* SnPbSeTe (space group P2$_{1}$/m, monoclinic), (100) biaxial strain, ε = -1.2%: DFT-LDA volume 28.2 Å³ per atom
* Cs2YAgF6 (space group Fm-3m), +1.5% biaxial strain in the (110) plane: HSE06@PBE calculated band gap 5.32 eV
* Ru$_{3}$Co$_{2}$Ni$_{3}$ (space group P$\bar{4}$m2, tetragonal): PET-OMat-S (machine-learned potential) formation energy 0.13 eV per atom
* SnSi$_{4}$ (space group R3m, rhombohedral), ε$_{biax}$ = +2.4% in the (0001) plane, all other strains zero: HSE06 hybrid DFT calculated smallest direct gap 0.716 eV
* ScInN$_{2}$ (space group R$\bar{3}$m, rhombohedral), (0001) biaxial strain, ε = -1.2%: DFT (PBEsol) energy relative to the unstrained cell 5.066 meV/atom, mean in-plane stress, positive in tension -5.534 GPa
* Ti$_{3}$Mn$_{3}$Sn$_{2}$ (space group P$\bar{6}$m2, hexagonal), under uniaxial strain of -0.5% in the [0001] direction: DFT (PBE) (remark: doubtful) density of states within about 0.2 eV of the Fermi level 1.183 states/eV per atom, spin polarisation near the Fermi level -24.27 %, largest spin moment on one atom 2.703 μB, energy relative to the unstrained cell 0.084 meV/atom, uniaxial stress, positive in tension -0.670 GPa
* HgSO$_{4}$ (space group F$\bar{4}$3m, cubic): WC lowest optical phonon at the zone centre (negative if imaginary) -153.7 cm⁻¹
* CaF2-type NiSi$_{2}$: DFT (PBE) lowest optical phonon at the zone centre (negative if imaginary) 297.4 cm⁻¹
* ZnSnN$_{2}$ (space group P2$_{1}$/c, monoclinic): SevenNet-l3i5 (machine-learned potential) shear modulus (Hill average) 48.45 GPa, Young's modulus (Hill average) 128.3 GPa, energy relative to the Ima2 structure -296.0 meV/atom, Poisson's ratio (Hill average) 0.324, longitudinal speed of sound in a polycrystal 5.560 km/s, transverse speed of sound in a polycrystal 2.835 km/s
* In2YAlN4 (space group P3m1), +0.75% biaxial strain in the (0001) plane: DFT (PBE) strain normal to the (0001) plane -0.640 %
* Ba$_{2}$FeWO$_{6}$ (space group I4/mmm, tetragonal): PBE+U lattice constant a 5.900 Å, lattice constant c 8.111 Å; vs observed: a = 5.745, c = 8.111 Å (diffraction)
* KMnH$_{3}$ (space group Pm$\bar{3}$m, cubic): DFT (PBEsol) transverse speed of sound in a polycrystal 3.576 km/s, elastic Debye temperature 517.6 K